Computed values

crystal & symmetry & case & method & result & observed \\
\hline
V₈Rh intermetallic & R3̄, #148 & spin-orbit: if heavy & phonons alone in r²SCAN, at 300 K & phonon-limited electrical resistivity at 300 K (r2SCAN, including any spin-orbit correction) 25.49 μΩ·cm; conduction-electron mean free path at 300 K calculated with r2SCAN plus any correction for spin-orbit interaction 3.5 nm & - \\
iron cobalt gallium germanide Fe₄Co₈Ga₃Ge & R3̄m, #166 & - & DFT-r2SCAN & crystallographic density Dx 8.87 g/cm³; energy relative to competing phases -1 meV per atom; cohesive energy 4.55 eV atom⁻¹; N(EF) 0.26 per eV per atom & - \\
barium copper arsenide BaCu₃As₂ & C2/m, #12 & - & DFT-r2SCAN & elastic shear modulus 30 GPa; elastic modulus 78 GPa & - \\
Sc₅GeS₄ & I4/m, #87 & - & G₀W₀@r²SCAN & excited-electron lifetime at 2 eV from one-shot GW 3.0 fs; inelastic mean free path of electrons at 2 eV from one-shot GW 0.6 nm; inelastic mean free path of electrons at 5 eV from one-shot GW 0.4 nm; G0W0 quasiparticle lifetime of holes 2 eV below the Fermi level 10.0 fs; G0W0 hole inelastic mean free path at 2 eV 2.4 nm & - \\
BaKPO₄ & Pnma, #62 & - & DFT-r2SCAN & cell volume per atom 15.6 Å³/atom & volume 15.55 Å³/atom (diffraction) \\
hcp Sc & P6₃/mmc, #194 & - & r²SCAN+rVV10 & crystallographic density Dx 3.02 g/cm³; energy relative to competing phases 0 meV per atom; cohesive energy 4.21 eV atom⁻¹; N(EF) 0.83 per eV per atom & density 3.02 g/cm³ (α, hcp, X-ray), cohesive energy 88 kcal/mol (heat of sublimation) \\
Ba2MgCd6 & P-3m1 & - & DFT-r2SCAN & elastic shear modulus 10 GPa; elastic modulus 28 GPa & - \\
Sr₃SbBO₃ & P6₃/mmc, #194 & temperature: 300 & DFT-HSE06 & BTE-predicted c-direction phonon thermal conductivity κph at 300 K in HSE06 2.54 W m-1 K-1 & - \\
hexagonal OsB & - & - & the Boltzmann equation for a metal (on r²SCAN's electron-phonon coupling, with PBEsol's spin-orbit correction) & conduction-electron mean free path at 300 K calculated with r2SCAN plus any correction for spin-orbit interaction 13.4 nm; phonon-limited electrical resistivity at 300 K (r2SCAN, including any spin-orbit correction) 7.98 μΩ·cm; line resistivity at 8 nm linewidth and 300 K (square cross-section, r2SCAN with any spin-orbit coupling correction) 13.9 μΩ·cm; Drude relaxation time at 300 K (r2SCAN, with any spin-orbit correction) 14.5 fs; ratio of the resistivity along the least conductive direction to that along the most conductive 1.95; minimum eigenvalue of the electron-phonon resistivity tensor ρe-ph at 300 K 6.68 μΩ·cm & - \\
KZr5S8 & C2/m & - & DFT-r2SCAN & ΔHf -1.83 eV atom⁻¹ & - \\
BaAg2Zn3 & Cmcm & (111) surface & DFT-r2SCAN & E_surf 0.83 J/m² & - \\
magnesium palladium telluride MgPd₅Te & P4/mmm, #123 & - & DFT-r2SCAN & ΔHf -0.47 eV atom⁻¹ & - \\
indium gallium oxide In₃Ga₅O₁₂ & Ia3̄d, #230 & - & DFT-r2SCAN & crystallographic density Dx 6.62 g/cm³; energy relative to competing phases 44 meV per atom; cohesive energy 4.73 eV atom⁻¹ & - \\
La10C4I15 & P-1 & (100) surface & r²SCAN+rVV10 & E_surf 0.27 J/m² & - \\
CdSbP & C2, #5 & - & r²SCAN+rVV10 & total magnetic moment per atom 0.00 Bohr magnetons per atom & - \\
InCrB₂O₆ & R3̄, #148 & - & r²SCAN+U & phonon mean free path at 50% cumulative lattice thermal conductivity at 300 K (BTE, r2SCAN+U) 103.9 nm; four-phonon contribution to the total scattering rate of heat-carrying phonons at 300 K (BTE, r2SCAN+U) 3.4 % & - \\